Calculated properties

Formula	Space group	experiment	Method	Result
orthorhombic InNaK$_{2}$As$_{2}$	Ibam, orthorhombic	-	HSE06	calculated least direct gap 1.42 eV
trigonal Mg$_{2}$BaSb$_{2}$	P-3m1, trigonal	-	HSE06	calculated least direct gap 2.11 eV
cubic Ca$_{4}$LiB$_{3}$N$_{6}$	Im-3m, cubic	-	HSE06	calculated least direct gap 4.19 eV
tetragonal BiMgBaF	P4/nmm, tetragonal	band gap = 0.9 eV (LaOAgS-type (1111) tetragonal, powder, diffuse reflectance)	HSE06	calculated least direct gap 1.50 eV
LiGaSe2	Pna21	band gap = 3.65 eV (single crystal, 298 K)	HSE06	calculated least direct gap 3.26 eV
rhombohedral potassium iodate	R3c, rhombohedral	KIO3 (P1): optical gap = 4.02 eV (single crystal, 298 K, optical absorption edge)	HSE06	calculated least direct gap 4.12 eV
BiTaO4	Pnna	BiTaO4 (P-1): band gap = 3.06 eV (powder, UV-vis diffuse reflectance)	HSE06	calculated least direct gap 4.49 eV
wurtzite-derived Mg$_{2}$PN$_{3}$	-	-	HSE06	calculated least direct gap 5.80 eV
Kurrol's salt (NaPO3)	P21/c	-	HSE06	calculated least direct gap 7.06 eV
tetragonal AgKO	I4/mmm, tetragonal	AgKO (tetragonal, I-4): density = 4.04 g/cm³ (X-ray density)	HSE06	calculated least direct gap 2.90 eV; density 3.99 g/cm³; energy above competing phases -83 meV/atom
Rb2WO4	C2/m	-	HSE06	calculated least direct gap 6.22 eV; calculated band gap with spin-orbit coupling 6.09 eV; density 4.72 g/cm³; energy above competing phases -145 meV/atom
tetragonal InCd$_{2}$NaTe$_{4}$	I-42m, tetragonal	-	HSE06	calculated least direct gap 1.68 eV; calculated band gap with spin-orbit coupling 1.42 eV; density 4.90 g/cm³; energy above competing phases 13 meV/atom
MgHfO3	R3c	-	HSE06	calculated least direct gap 6.98 eV
monoclinic InCd$_{2}$CuS$_{4}$	Cm, monoclinic	-	HSE06	calculated least direct gap 1.11 eV; density 4.68 g/cm³; energy above competing phases 33 meV/atom
2H-NbLiS$_{2}$	-	-	HSE06	calculated least direct gap 1.99 eV
Fe-langasite Fe$_{3}$Ba$_{3}$SbSi$_{2}$O$_{14}$	-	-	HSE06	calculated least direct gap 4.30 eV
orthorhombic ordered Hg$_{0.75}$Cd$_{0.25}$Se	Pmn2$_{1}$, orthorhombic	-	HSE06	calculated least direct gap 0.29 eV
rhombohedral InScTe$_{3}$	R3m, rhombohedral	-	HSE06	calculated least direct gap 1.31 eV
orthorhombic ordered CdSe$_{0.2}$S$_{0.8}$	Cmc2$_{1}$, orthorhombic	-	HSE06	calculated least direct gap 2.04 eV
SnV4O12	P-1	-	HSE06	calculated least direct gap 4.03 eV
rhombohedral Lu$_{4}$Ba$_{3}$O$_{9}$	R3, rhombohedral	band gap = 5.64 eV (powder, diffuse reflectance)	HSE06	calculated least direct gap 5.03 eV
monoclinic Ta$_{3}$YO$_{9}$	P2$_{1}$/m, monoclinic	-	r²SCAN	calculated least direct gap 4.06 eV
monoclinic GaAgTeSe	Cc, monoclinic	-	HSE06	calculated least direct gap 1.25 eV
orthorhombic YAsTe	Pnma, orthorhombic	-	HSE06	calculated least direct gap 0.59 eV